Calculated properties

Compound  Space group  System  Method  Remark  Result  measured
ZrTiAgIn  P4mm  -  rSCAN  -  mean density of states in a window of roughly ±0.2 eV centred on EF 0.874 states/eV per atom; ⟨vF⟩ 3.036 10⁵ m/s  -
Al2 Nb1 Ni1  P4/mmm  -  DFT-PBEsol  -  product of resistivity and electron mean free path, averaged over directions 11.39 10⁻¹⁶ Ω m²; product of resistivity and electron mean free path in the ab plane 11.84 10⁻¹⁶ Ω m²; (ρλ)_c 10.59 10⁻¹⁶ Ω m²; Hill-averaged Poisson ratio 0.266; longitudinal wave velocity of the polycrystalline aggregate 6.806 km s⁻¹; polycrystalline transverse sound velocity 3.845 km s⁻¹  -
wakefieldite (YVO₄)  -  strained +1.5% in shear between [001] and [100]  DFT-r2SCAN  -  calculated E_gap 3.34 eV  unstrained YVO4 (zircon, I41/amd): band gap = 3.8 eV (single crystal, optical absorption and reflectance)
PbFeO3  Pm-3m  -  MS-B86bl  -  average volume per atom 11.7 Å^3/atom  -
Pb1 Rb2 S3 Se1 Th1  Pm  using the K₂ThPbSeS₃ cell parameters  DFT-PBEsol  -  lowest zone-center optical phonon frequency (negative if imaginary) 46.89 cm⁻¹; relative permittivity εr (electronic contribution, averaged over directions) 5.976; directionally averaged long-wavelength refractive index 2.445  -
hexagonal InGaO3  P63/mmc  +1.6% biaxial strain in the (11-20) plane  DFT-PBEsol  -  strain energy per atom 4.664 meV atom⁻¹; average in-plane stress (σxx + σyy)/2 (tensile > 0) 4.272 GPa  -
F4 N2 Ta1  P1̄  [001] axis strained uniaxially by +3%  rVV10  -  average volume per atom 17.1 Å^3/atom  -
η-AuSn₄  Ccce  (001)-plane biaxial strain: +1.6%  optB88-vdW  -  lowest zone-center optical phonon frequency (negative if imaginary) 29.54 cm⁻¹  -
Br5 Cs2 Mo1 O1  I4mm  using the Cs₂MoOCl₅ cell parameters  DFT-HSE06  without LO-TO splitting  maximum zone-center phonon frequency (no LO-TO splitting) 1014 cm⁻¹  -
rhombohedral double perovskite Ba₂BiSbO₆  -  -  AM05  -  calculated E_gap 1.64 eV  -
Cd1 Pt5  C2/m  -  DFT-PBEsol  -  formation energy -0.12 eV atom⁻¹  -
Ca3 Hf1 Sb6 Zr2  Cm  -  DFT-HSE06  -  mean density of states in a window of roughly ±0.4 eV centred on EF 0.219 states/eV per atom; mixing enthalpy with respect to R3m CaZrSb₂ and R3m CaHfSb₂ 0.185 meV atom⁻¹  -
Cu2 Ga2 S3 Se1  C2  -  DFT-PBEsol  -  average volume per atom 19.0 Å^3/atom  -
Ir3 V1  P6₃/mmc  -  DFT-r2SCAN  -  average volume per atom 13.8 Å^3/atom  Ir3 V1 (Pm-3m): volume = 13.83 Å³/atom (diffraction)
Ca3 Cu2 Mg1  P4/mmm  (100)-plane biaxial strain: -0.5%  DFT-PBEsol  -  average volume per atom 24.0 Å^3/atom  -
C1 Cs1 N1  Pmmn  -  DFT-PBEsol  -  lowest zone-center optical phonon frequency (negative if imaginary) 11.81 cm⁻¹; relative permittivity εr (electronic contribution, averaged over directions) 2.193; directionally averaged long-wavelength refractive index 1.481  -
Cd5 S1 Se3 Te1  R3m  P = 2 GPa  WC  -  average volume per atom 27.8 Å^3/atom  -
Ag2GeS2Te  Imm2  -  DFT-r2SCAN  without LO-TO splitting  maximum zone-center phonon frequency (no LO-TO splitting) 393 cm⁻¹  -
ScCN2F  Cmcm  -  DFT (LDA)  -  polycrystalline transverse sound velocity 4.177 km s⁻¹; θD^el 647.4 K  -
MgHg3S2Te2  Pm  +1.6% biaxial strain in the (001) plane  DFT-HSE06  -  calculated direct gap Eg,dir 0.496 eV  -
Mg2CdSc6In3  C2/m  -1.2% biaxial strain in the (100) plane  DFT-r2SCAN  -  lowest zone-center optical phonon frequency (negative if imaginary) 63.27 cm⁻¹  -
SbAlB2P4  Pm  -  DFT (LDA)  -  formation energy 0.07 eV atom⁻¹  -
Ca1 Sc2 Se4  I422  -  DFT (LDA)  -  average volume per atom 24.9 Å^3/atom  -
Au2 Cd1 Mg5 Pt4  I4/mmm  -  DFT-PBEsol  -  mean density of states in a window of roughly ±0.4 eV centred on EF 0.251 states/eV per atom  -
SbSeS  Cm  -  HSE06+D3(BJ)  -  effective mass of electrons 0.22 m0  -
Mn2 Pt1 W1  P4/mmm  -  PET-OMat-S (machine-learned potential)  -  formation energy -0.15 eV atom⁻¹  -
Mg1 O2 Zn1  P4/mmm  [110] axis strained uniaxially by -1.5%  DFT-r2SCAN  -  calculated E_gap 2.34 eV  Mg1 O2 Zn1 (alloy, P63mc): band gap = 4.5 eV (film)
As1 In2 Sb1  I4̄2d  -  PBE0+SOC  -  calculated E_gap 0.67 eV  InAs0.50Sb0.50 (alloy, zinc blende, F-43m): band gap = 0.11 eV (film, 5 K, magneto-infrared transmission)
Cu4InSn  F-43m  -  SCAN  -  mean density of states in a window of roughly ±0.2 eV centred on EF 0.226 states/eV per atom  -
Al3 Bi1 In4 P6  Cm  -  PET-MAD-S 1.6 (machine-learned potential)  -  Voigt–Reuss–Hill shear modulus 32.92 GPa; VRH Young's modulus 84.55 GPa; Hill-averaged Poisson ratio 0.284; longitudinal wave velocity of the polycrystalline aggregate 4.937 km s⁻¹; polycrystalline transverse sound velocity 2.711 km s⁻¹; θD^el 308.7 K  -
As1 Bi1 Te3  Cm  -  DFT (LDA)  -  formation energy -0.07 eV atom⁻¹  -
O1 Po1 Sr2  P4/nmm  strained +4.5% in shear between [001] and [110]  DFT-r2SCAN  -  calculated E_gap 2.23 eV  -